Simulation summary

## r-boron nitride in R3m, No. 160, wavelength: 1064
crystal optics for second-harmonic generation (r2SCAN's bands, shifted to HSE06's gap) results
walk-off angle along the optimal phase-matching direction at 1064 nm: 10.1 °
birefringence value (Δn) at λ = 1064 nm: 0.465
shortest phase-matched second-harmonic wavelength: 228 nm
experiment: BN (hexagonal layered (hBN), P63/mmc): size of the birefringence = 0.9 (single crystal, at 250 nm, optically negative, imaging spectroscopic ellipsometry)

## Si2B3O4N3 in Cm, No. 8, wavelength: 1064
crystal optics for second-harmonic generation (r2SCAN's bands, shifted to HSE06's gap) results
walk-off angle along the optimal phase-matching direction at 1064 nm: 4.8 °
birefringence value (Δn) at λ = 1064 nm: 0.246
shortest phase-matched second-harmonic wavelength: 225 nm